Computed values

SrTiO3 (P63/mmc), +2.4% biaxial strain in the (0001) plane by PBE0 => calculated smallest direct gap 3.952 eV [lab value: unstrained SrTiO3 (cubic perovskite, Pm-3m): smallest direct gap = 3.77 eV (single crystal, 300 K, spectroscopic ellipsometry)]
O1-NiO2 (#164), -1.5% biaxial strain in the (0001) plane by PBE+D3(BJ) => calculated smallest direct gap 1.078 eV
tetragonal WPbO4, at 6 GPa by LDA => calculated smallest direct gap 3.013 eV [lab value: WPbO4 (I41/a) at ambient pressure: band gap = 4.7 eV (thermoluminescence and photocurrent)]
In2SiGeO7 (#8), +1.6% uniaxial strain along [001] by HSE06@PBE => calculated smallest direct gap 4.248 eV
Y2La4O9 (#12), -2.25% biaxial strain in the (001) plane by r2SCAN => calculated smallest direct gap 4.314 eV
MgZn5O6 (P3m1) by HSE06@PBE => calculated smallest direct gap 2.897 eV
ZrHfSr2O6 (#87) by RPBE => calculated smallest direct gap 4.054 eV
Ti2Zr3Pb5O15 (#160), -1.2% biaxial strain in the (0001) plane by PBE => calculated smallest direct gap 2.759 eV
AlGa2PAs2 (#156), +1.2% uniaxial strain along [0001] by PBE0@PBE => calculated smallest direct gap 2.172 eV
In2SeS (#160) by optB88-vdW => calculated smallest direct gap 0.259 eV
tetragonal Ruddlesden-Popper Hf2Sr3O7 (#139), -1% uniaxial strain along [110] by PBEsol => calculated smallest direct gap 3.800 eV
LaSi2NbO8 (#119), +1.5% biaxial strain in the (001) plane by PBE0@PBE => calculated smallest direct gap 5.049 eV